HfAsNBr2 in P21/m by r2SCAN+D4 => volume per atom 24.7 Å³/atom
Li3VO3 in R3m by r2SCAN => volume per atom 8.8 Å³/atom
BaPd₂Si₂ in I4/mmm by r2SCAN => volume per atom 21.7 Å³/atom
alpha-quartz GeO2 in P3121 by r2SCAN+rVV10 => volume per atom 13.2 Å³/atom; vs experimental value: volume = 13.54 Å³/atom (298 K, diffraction)
KLuF₄ in Cmcm by r2SCAN+rVV10 => volume per atom 18.5 Å³/atom
Na₂NbWO₅N in Pc by r2SCAN+rVV10 => volume per atom 11.6 Å³/atom
Th₂Sb₂AsS in P4/nmm by r2SCAN+rVV10 => volume per atom 25.7 Å³/atom
defect chalcopyrite CdAl₂S₄ in I-4 by r2SCAN+rVV10 => volume per atom 22.3 Å³/atom; vs experimental value: volume = 22.82 Å³/atom (diffraction)